Computed values

Pt8Si3 (Pm-3m)
functional: r2SCAN meta-GGA
ρ: 15.65 g/cm^3
signed distance to the hull of all other phases (positive above): 11 meV/atom
atomization energy per atom: 6.05 eV atom⁻¹
N(EF): 0.35 per eV per atom

Th2MgC2Cl2 (R-3m)
functional: r²SCAN+rVV10
average volume per atom: 21.4 Å³ per atom

Na3Ca3GaP4 (P63mc)
functional: r2SCAN meta-GGA
calculated Eg: 1.14 eV

Fr2Rb2V3F10 (I4/mmm)
functional: r²SCAN+U
average volume per atom: 16.8 Å³ per atom

PbAlF5 (C2/m)
functional: r²SCAN+rVV10
average volume per atom: 12.1 Å³ per atom

LuNi4P2 (P42/mnm)
functional: DFT (PBE)
magnetization M: 0.00 μ_B/atom

Ca2AsCl (R-3m)
functional: r2SCAN meta-GGA
average volume per atom: 26.6 Å³ per atom

PaAu2 (P6/mmm)
functional: r2SCAN meta-GGA
shear modulus G: 60 GPa
Young's modulus: 158 GPa

FeF2 (C2/m)
functional: r²SCAN+U
average volume per atom: 12.8 Å³ per atom
experimental value: FeF2 (P42/mnm): volume 12.16 Å³/atom (diffraction)

L12 CrNi3 (Pm-3m)
functional: r2SCAN meta-GGA
shear modulus G: 92 GPa
Young's modulus: 238 GPa

UFe4Al8 (I4/mmm)
functional: DFT (PBE)
ρ: 5.94 g/cm^3
signed distance to the hull of all other phases (positive above): -3 meV/atom
atomization energy per atom: 4.44 eV atom⁻¹
N(EF): 0.80 per eV per atom
experimental value: density 5.85 g/cm³ (ThMn12 type)

Ca4MnO5 (P21/m)
functional: r²SCAN+U
ρ: 3.72 g/cm^3
signed distance to the hull of all other phases (positive above): 16 meV/atom

Li2MnF4 (R3m)
functional: DFT (PBE)
E_f: -2.64 eV atom⁻¹

KLaHg2O4 (C2/m)
functional: r2SCAN meta-GGA
K0: 31 GPa

CsNaCu6S4 (Cm)
functional: r2SCAN meta-GGA
average volume per atom: 18.4 Å³ per atom

Pt2In3 (P63/mmc)
functional: r2SCAN meta-GGA
average volume per atom: 21.4 Å³ per atom

TaMoO4 (I41md)
functional: r²SCAN+U
ρ: 7.85 g/cm^3

L21 ScPd2In
functional: DFT (PBE)
ρ: 8.66 g/cm^3
signed distance to the hull of all other phases (positive above): -87 meV/atom
atomization energy per atom: 4.29 eV atom⁻¹
N(EF): 0.52 per eV per atom

TlHgF3 (Pnma)
functional: r²SCAN+rVV10
ρ: 8.76 g/cm^3
signed distance to the hull of all other phases (positive above): 32 meV/atom
atomization energy per atom: 2.90 eV atom⁻¹

Co2F5 (Cm)
functional: HSE06 hybrid DFT
HSE06 band gap: 1.36 eV

LiF (Fm-3m)
functional: PBE0
calculated Eg: 12.29 eV
experimental value: band gap 14.2 eV

CsSrBi (P4/nmm)
functional: r²SCAN+rVV10
average volume per atom: 49.1 Å³ per atom

NaPt (P63/mmc)
functional: r2SCAN meta-GGA
ρ: 9.49 g/cm^3
atomization energy per atom: 3.71 eV atom⁻¹
N(EF): 0.248 per eV per atom

MgIn2Se4 (I-4)
functional: r²SCAN+rVV10
E_f: -0.91 eV atom⁻¹

Ca2ThTe4 (C2/m)
functional: r²SCAN+rVV10
E_f: -1.62 eV atom⁻¹

AgCuB2S4 (P2221)
functional: HSEsol
average volume per atom: 14.8 Å³ per atom

HfCo (Pnma)
functional: r2SCAN meta-GGA
E_f: -0.25 eV atom⁻¹
experimental value: HfCo (Pm-3m): formation enthalpy -0.4436 eV/atom (298 K, direct synthesis calorimetry)

TlNdSe2 (R-3m)
functional: HSE06+D3
remark: 4f levels left out
calculated Eg: 1.45 eV

CaY2I6 (P312)
functional: r²SCAN+rVV10
E_f: -1.53 eV atom⁻¹

NiRuO3(OH) (Pm)
functional: r²SCAN+U
magnetization M: 0.00 μ_B/atom

Cu2HfBr6 (R-3)
functional: r²SCAN+rVV10
average volume per atom: 26.3 Å³ per atom

thoreaulite (SnTa2O6)
functional: r2SCAN meta-GGA
E_f: -2.74 eV atom⁻¹